First-principles data

According to DFT-PBEsol, sodium silver telluride (NaAgTe) (#194) (remark: without LO-TO splitting) has a highest Γ-point phonon frequency of 167 cm^-1.
At the DFT-PBEsol level, Al₂AsGaInN₃ (#8) (remark: without LO-TO splitting) shows a highest Γ-point phonon frequency of 626 cm^-1.
At the DFT-PBEsol level, NbRh₃Ga₂ intermetallic (#123) (using the VRh₃Ga₂ cell parameters) (remark: without LO-TO splitting) shows a highest Γ-point phonon frequency of 266 cm^-1.
At the DFT-r2SCAN level, BaCa4Cd (P4/mmm) (+1.5% biaxial strain in the (001) plane) (remark: without LO-TO splitting) shows a highest Γ-point phonon frequency of 172 cm^-1.
At the DFT-r2SCAN level, Cu₂S₂SeSn (#44) (remark: without LO-TO splitting) shows a highest Γ-point phonon frequency of 342 cm^-1.
According to DFT-PBEsol, ordered HgSe₀.₇₅Te₀.₂₅ (#160) (remark: without LO-TO splitting) has a highest Γ-point phonon frequency of 172 cm^-1.
According to DFT-PBEsol, Ir₃ZnGa₂ intermetallic (#123) (remark: without LO-TO splitting) has a highest Γ-point phonon frequency of 257 cm^-1.
At the SevenNet-l3i5 (machine-learned potential) level, SrMg2Si2 (I4/mmm) (remark: without LO-TO splitting) shows a highest Γ-point phonon frequency of 356 cm^-1.
At the DFT-r2SCAN level, MgO (Pm-3n) (remark: without LO-TO splitting) shows a highest Γ-point phonon frequency of 708 cm^-1. When MgO (rocksalt, Fm-3m) is measured, the highest zone-centre phonon is 396 cm⁻¹ (single crystal, 300 K, infrared spectroscopic ellipsometry).
According to DFT-PBEsol, ordered LiZnAs₀.₅P₀.₅ (#8) (uniaxial strain ε = +1.2% along [100]) (remark: without LO-TO splitting) has a highest Γ-point phonon frequency of 338 cm^-1.
At the DFT-PBEsol level, indium gallium antimonide (InGa₅Sb₆) (#146) ((0001)-plane biaxial strain: -1%) (remark: without LO-TO splitting) shows a highest Γ-point phonon frequency of 223 cm^-1.
According to MACE-MPA-0 (machine-learned potential), hafnium titanium oxide (Hf₂Ti₂O) (#123) (remark: without LO-TO splitting) has a highest Γ-point phonon frequency of 370 cm^-1.
At the DFT-PBEsol level, α′-Ag3In (Pm-3m) (remark: without LO-TO splitting) shows a highest Γ-point phonon frequency of 157 cm^-1.
According to PET-OMat-S (machine-learned potential), Al5P3Sb2 (R3m) (-3% biaxial strain in the (10-10) plane) (remark: without LO-TO splitting) has a highest Γ-point phonon frequency of 447 cm^-1.
According to Hartree-Fock, BBrCd₂ClKO₃ (#146) (remark: without LO-TO splitting) has a highest Γ-point phonon frequency of 1325 cm^-1.
At the DFT (LDA) level, Hf2WCu (P4/mmm) (remark: without LO-TO splitting) shows a highest Γ-point phonon frequency of 169 cm^-1.
At the rigid-ion Morse (force field) level, ordered Ba₀.₅Sr₀.₅GeO₃ (#225) (remark: without LO-TO splitting) shows a highest Γ-point phonon frequency of 842 cm^-1.
According to DFT-PBEsol, cobalt tantalum oxide (CoTaO₃) (#148) (remark: without LO-TO splitting) has a highest Γ-point phonon frequency of 613 cm^-1.
According to DFT-PBEsol, thallium zinc fluoride (TlZnF₃) (#221) (remark: without LO-TO splitting) has a highest Γ-point phonon frequency of 356 cm^-1.
According to DFT-r2SCAN, AcCsSeTe (#160) (uniaxial strain ε = +0.5% along [112̄0]) (remark: without LO-TO splitting) has a highest Γ-point phonon frequency of 131 cm^-1.
According to DFT (LDA), strontium aluminum oxide (Sr₃AlO) (#221) (remark: without LO-TO splitting) has a highest Γ-point phonon frequency of 247 cm^-1.
At the PET-OMat-S (machine-learned potential) level, yttrium scandium gallium nitride (YSc₂GaN₄) (#65) ((001)-plane biaxial strain: -2.4%) (remark: without LO-TO splitting) shows a highest Γ-point phonon frequency of 621 cm^-1.
According to DFT-PBEsol, Ta2S5 (C2/c) (remark: without LO-TO splitting) has a highest Γ-point phonon frequency of 454 cm^-1.
According to DFT-PBEsol, ordered Ta₀.₅Nb₀.₅Mo₃ (#123) (remark: without LO-TO splitting) has a highest Γ-point phonon frequency of 261 cm^-1.
According to DFT-PBEsol, NaSbSe₂ (#166) (using the NaGdSe₂ cell parameters) (remark: without LO-TO splitting) has a highest Γ-point phonon frequency of 185 cm^-1.
At the DFT-PBEsol level, TaWTiRu intermetallic (#216) (using the TaWMoRu cell parameters) (remark: without LO-TO splitting) shows a highest Γ-point phonon frequency of 286 cm^-1.
According to DFT-PBEsol, B₂NP (#115) (pressurized to 6 GPa) (remark: without LO-TO splitting) has a highest Γ-point phonon frequency of 933 cm^-1.
At the DFT (LDA) level, VRu₂Ga intermetallic (#225) (remark: without LO-TO splitting) shows a highest Γ-point phonon frequency of 254 cm^-1.
At the PET-OMAD-S (machine-learned potential) level, barium arsenide (BaAs₃) (#12) ((001)-plane biaxial strain: +0.8%) (remark: without LO-TO splitting) shows a highest Γ-point phonon frequency of 238 cm^-1.
At the DFT-r2SCAN level, RbAgSb2S4 (C2) (on the lattice of RbKSb2S4) (remark: doubtful: a control may not isolate what it is meant to, or may not be quite as described; without LO-TO splitting) shows a highest Γ-point phonon frequency of 334 cm^-1.
According to HSE06+D3, F₃H₂P (#63) (remark: without LO-TO splitting) has a highest Γ-point phonon frequency of 2658 cm^-1.
According to optB88-vdW, NbRh intermetallic (#123) (sheared by +3.6% between the [100] and [001] axes) (remark: without LO-TO splitting) has a highest Γ-point phonon frequency of 218 cm^-1.